DFT results

Compound  Symmetry  Case  measured  Theory  Remark  Result
ZnPtTi4  C2/m  -  -  SevenNet-0 (machine-learned potential)  -  formation enthalpy -0.46 eV/atom
ZrHf3O8  P-4m2  -  -  rSCAN  -  electron effective mass 0.77 m₀
GeSiO4  Ima2  under an applied pressure of 3 GPa  -  HSE06  -  calculated minimum vertical band gap 6.215 eV
NbMo2CN2  Pm  -  -  MACE-MPA-0 (machine-learned potential)  -  lowest optical phonon frequency at Γ (imaginary shown as negative) 68.18 cm⁻¹
Al2CdO4  Pnma  -  Al2CdO4 (phase not stated): formation enthalpy -1919 kJ/mol (298 K)  r²SCAN+rVV10  doubtful: it includes the strain energy of another functional's geometry  formation enthalpy -2.69 eV/atom
GaCoDy3S7  P63  -  a = 9.531 Å (powder XRD)  PBE  -  lattice constant a 9.520 angstrom; c 6.172 angstrom
TiTaRu2  P4/mmm  +2% biaxial strain in the (110) plane  -  PBEsol  -  atomic volume 15.1 Å^3/atom
SnZnPF  P4/mmm  -  -  CHGNet 0.3.0 (machine-learned potential)  -  Hill shear modulus 19.77 GPa; modulus of elasticity (Hill average) 54.49 GPa; second-order elastic constant C11 91.74 GPa; second-order elastic constant C12 77.24 GPa; second-order elastic constant C13 40.93 GPa; second-order elastic constant C33 173.9 GPa
Zn5S3Se2  R3m  -1% uniaxial strain along [1-100]  -  PBE  -  atomic volume 21.4 Å^3/atom
AlIn3As4  P3m1  -  -  PBEsol  -  second-order elastic constant C44 22.57 GPa; VRH Poisson's ratio 0.292; Vickers hardness predicted by an empirical model 4.156 GPa; longitudinal sound speed in the polycrystalline material 4.251 km s⁻¹; transverse sound velocity vt of the polycrystalline aggregate 2.302 km s⁻¹; Debye temperature from elastic wave velocities 255.5 K
rock-salt InN  Fm-3m  -  -  PBE  -  mean density of states in a window of roughly ±0.2 eV centred on EF 0.016 states/eV per atom; Hill shear modulus 93.42 GPa; modulus of elasticity (Hill average) 234.4 GPa; second-order elastic constant C11 249.8 GPa; second-order elastic constant C12 114.2 GPa; second-order elastic constant C44 115.8 GPa
hexagonal close-packed Nb  -  -  Nb (Im-3m): volume 18.56 Å³/atom (diffraction)  LDA  -  atomic volume 17.5 Å^3/atom
LiNa4KSb2  R-3m  -  -  PBEsol  -  ρ 2.685 g cm⁻³; ⟨dNN⟩ 3.017 angstrom; lattice constant a 5.350 angstrom; c 28.55 angstrom; average of the 2 shortest interatomic distances from the Li site 2.622 angstrom
β-SiC  -  +2% (111) biaxial strain  unstrained SiC (F-43m): volume 10.35 Å³/atom (diffraction)  GFN1-xTB (tight binding)  -  atomic volume 11.6 Å^3/atom
Zr2PbBaO6  P4/mmm  -1% (001) biaxial strain  -  PBE  -  strain energy 3.233 meV per atom; ⟨σ∥⟩ (tension positive) -3.451 GPa
Ni2PdCo  Pmm2  +2.4% biaxial strain in (010), no Poisson relaxation  -  PET-OMat-S (machine-learned potential)  -  strain energy 16.63 meV per atom; ⟨σ∥⟩ (tension positive) 8.689 GPa